Computed values

Task: estimate the DFT-r2SCAN result for fcc Sc.
Answer: elastic constant C44 30.31 GPa, Poisson's ratio (Hill) 0.343, aggregate compressional wave velocity VP 5.048 km/s, polycrystalline shear wave velocity 2.468 km/s and Debye temperature derived from elastic moduli 281.5 K
As measured, Sc (P63/mmc) has a longitudinal speed of sound of 5.57 km/s, a transverse speed of sound of 3.07 km/s (polycrystal, transducer transit time) and a Debye temperature of 345.3 K. As measured, Sc (α, P63/mmc) has a Poisson's ratio of 0.279.